layered perovskite Sr2RuO4 (0 0 1) surface, slab: large; RPBE; DFT-RPBE adsorption energy E_ads of H -0.308 eV
Ti4GeSb2 [I4/mcm]; r2SCAN; modulus of rigidity 56 GPa; Young's modulus E 140 GPa
LaAl3O6 [C2/c]; QSGW with the vertex; vertex-corrected QSGW band gap 8.14 eV; E_g^dir (QSGW + vertex) 8.22 eV
Ag2BeSnTe4 [I-42m], interstitial Cl; r²SCAN+rVV10; partial atomic volume of a single added Cl atom 26.6 Å3; change in total cell magnetisation on addition of one chlorine atom 0.00 μB
PdAs2O6 [P-31m]; r2SCAN; formation energy per atom -1.09 eV atom⁻¹
Hf3Si [P42/n], interstitial F; r2SCAN; E_bind (single F interstitial) 3.52 eV; partial atomic volume of a single added F atom 6.8 Å3; change in total cell magnetisation on addition of one fluorine atom 0.00 μB
ZrTi2Co3 [P4/mmm]; r2SCAN; ΔE for the lowest-energy site swap of two unlike atoms 0.21 eV
Sr2Ni9Ga (1 0 0) surface [Cmmm]; r2SCAN; work function Φ 3.51 eV
ScB4 [P4/mbm]; r²SCAN+rVV10; formation energy per atom -0.53 eV atom⁻¹
Ba3(AsO4)2 [R-3m]; r²SCAN+rVV10; bulk modulus 84 GPa
Na2NbI6 [P321]; r²SCAN+rVV10; maximum on-site magnetic moment 0.79 μB; net magnetization 0.03 T; energy of the lowest non-ferromagnetic order relative to the ferromagnetic state 2 meV per magnetic atom
Ba3O2 (1 1 1) surface [I4_1md]; r2SCAN (remark: perhaps lowered by a distortion); surface energy 0.32 J/m²
WC-type TaN; r2SCAN; elongation of the Wulff shape 1.07; Wulff shape flatness 1; largest {hkl} Wulff area fraction 19 %; weighted surface energy of the Wulff shape 3.29 J/m²; E_f of a 5 nm nanoparticle -1.066 eV atom⁻¹; sphericity of the Wulff shape 0.98
Sc6TeO12 (0001) surface [R-3]; G0W0@r²SCAN, with the vacuum from r²SCAN; G0W0 electron affinity 2.41 eV; ionisation potential of the most stable crystal face from one-shot GW 8.40 eV
Sc2W3O12 [Pbcn]; the study of doping limits (r²SCAN, against HSE06's band edges); n-type doping limit below the conduction band minimum 0.70 eV
monoclinic Cu2GeS3 [Cc]; r2SCAN; net magnetization 0.00 Bohr magnetons per atom
Mg3Au2Zn (1 3 1) surface [Cmmm]; r2SCAN; work function Φ 3.98 eV
CuSn2As3 (0 0 1) surface [Cc]; r2SCAN; surface energy 0.66 J/m²
ZrPd4Au4 [I4/mmm]; r2SCAN; modulus of rigidity 51 GPa; Young's modulus E 139 GPa
Hf3ZrN4 (10-13) surface [P6_3/mmc]; PBEsol; surface energy 2.27 J/m²
BaMg2Bi2 [P-3m1]; HSE06; calculated smallest direct band-gap energy E_g,dir 1.06 eV; calculated band gap including spin-orbit coupling 0.42 eV
LaGaBiSb (1 5 0) surface [C222_1]; r²SCAN+rVV10; work function Φ 3.80 eV
chalcopyrite MgSiAs2; G0W0 with spin-orbit coupling; calculated band gap 2.05 eV; vs measured: band gap 1.83 eV
Ti3CN2 (0 1 0) surface [Immm]; the study of adsorption in BEEF-vdW (on RPBE's structures); Bayesian error estimate σ for the adsorption energy of hydrogen (BEEF-vdW) 0.11 eV
Ba7Sr8NbO16 [R-3m]; r2SCAN; modulus of rigidity 46 GPa; Young's modulus E 117 GPa
inverse spinel MgIn2O4 [Imma]; HSE06; calculated smallest direct band-gap energy E_g,dir 3.01 eV; ρ 6.04 g cm⁻³; E_hull (compound itself excluded from the hull) 23 meV/atom
Cu3AsSe2S2 [C2]; r²SCANh; net magnetization 0.00 Bohr magnetons per atom
orthorhombic Y2TiO5; HSE06; calculated band gap 5.25 eV
Sr2ZnS3 [Pnma]; r2SCAN; elongation of the Wulff shape 1.03; Wulff shape flatness 1.05; largest {hkl} Wulff area fraction 34 %; weighted surface energy of the Wulff shape 0.557 J/m²; E_f of a 5 nm nanoparticle -1.825 eV atom⁻¹; sphericity of the Wulff shape 0.91
GdBiTe3 [R3m]; HSE06; calculated band gap 1.39 eV
Mn2Pd3 (1 0 7) surface [I4/mmm]; r2SCAN; surface energy 1.61 J/m²
Bi8Mg16ZnO36 [P1], no spin; r2SCAN; formation energy per atom -2.01 eV atom⁻¹